According to DD-RSH-CAM, tetragonal lead(II) titanate (uniaxial ε_[110] = +1.5%, ε⊥ = 0) has a theoretical VBM–CBM gap of 3.61 eV.
At the LDA+U level, tetragonal sodium samarium oxide (NaSmO2) (space group I41/amd) shows a theoretical VBM–CBM gap of 2.53 eV.
At the HISS level, cubic V2MoCr intermetallic (space group Fm-3m) (+1.5% [110] uniaxial strain) shows a theoretical VBM–CBM gap of 0.00 eV.
According to HSE06, tetragonal ScB3N4 (space group P-4m2) (using the AlB3N4 cell parameters) has a theoretical VBM–CBM gap of 1.55 eV.
According to HSE06, rhombohedral cadmium mercury zinc selenide (Cd2HgZnSe4) (space group R3m) has a theoretical VBM–CBM gap of 1.00 eV.
At the WC level, Al3NPSb (space group P3m1) shows a theoretical VBM–CBM gap of 0.00 eV.
According to DD-r2SCANH, wurtzite ZnSe (space group P63mc) has a theoretical VBM–CBM gap of 2.89 eV. In the lab, it shows a band gap of 2.8 eV (wurtzite, 300 K, direct).
At the HSE06 level, BaPdP (space group P-6m2) shows a theoretical VBM–CBM gap of 0.00 eV.
According to WC, tetragonal LaAu2Zn2 intermetallic (space group I4/mmm) (+1% [001] uniaxial strain) has a theoretical VBM–CBM gap of 0.00 eV.
According to HSE06, tetragonal CaTiGa intermetallic (space group P4/nmm) (using the CaScGa cell parameters) has a theoretical VBM–CBM gap of 0.00 eV.
According to r2SCAN+rVV10, CdI2-type stannic selenide (+4.5% [11-20] uniaxial strain) has a theoretical VBM–CBM gap of 0.48 eV. In the lab, unstrained SnSe2 (P-3m1) shows a band gap of 1.23 eV (piezoreflectance and absorption).
According to LC-ωPBE, monoclinic Cd3ZnSe3Te (space group Pm) (-0.8% equibiaxial strain in (010)) has a theoretical VBM–CBM gap of 6.22 eV.
According to HSE12, hexagonal lithium cadmium arsenide (LiCdAs) (space group P63mc) has a theoretical VBM–CBM gap of 0.69 eV.
According to HSE03+SOC, cubic TiTaCr4 intermetallic (space group F-43m) (-2% equibiaxial strain in (110)) has a theoretical VBM–CBM gap of 0.00 eV.
At the GW (G0W0 from r2SCAN) level, trigonal Sr2H3Br (space group P-3m1) shows a theoretical VBM–CBM gap of 4.05 eV.
According to HSEsol+SOC, trigonal Sc3Zn2Ga intermetallic (space group P-3m1) (+1.6% equibiaxial strain in (0001)) has a theoretical VBM–CBM gap of 0.00 eV.
According to r2SCAN, cubic zinc platinum arsenide (ZnPtAs) (space group F-43m) has a theoretical VBM–CBM gap of 0.00 eV.
According to AM05, rhombohedral hafnium platinum nickel germanide (Hf4Pt3NiGe4) (space group R3m) has a theoretical VBM–CBM gap of 0.77 eV.
At the HSE06 level, orthorhombic RbKAu2SeS (space group Amm2) (-0.5% equibiaxial strain in (001)) shows a theoretical VBM–CBM gap of 2.83 eV.
According to HSE06, tetragonal Nb4Mn intermetallic (space group I4/m) (+3% biaxial strain in (001), no Poisson relaxation) has a theoretical VBM–CBM gap of 0.00 eV.
At the LDA level, orthorhombic indium(II) telluride (space group Fmm2) shows a theoretical VBM–CBM gap of 0.22 eV. Experimentally, InTe (I4/mcm) has a band gap of 0.22 eV (polycrystal, optical absorption).
According to LDA, Si7C (space group Pmm2) has a theoretical VBM–CBM gap of 0.00 eV.
According to LDA, monoclinic BeMg3SeTe2S (space group Cm) has a theoretical VBM–CBM gap of 1.42 eV.
At the LDA (VWN) level, monoclinic ruthenium germanide (RuGe2) (space group C2/m) shows a theoretical VBM–CBM gap of 0.00 eV.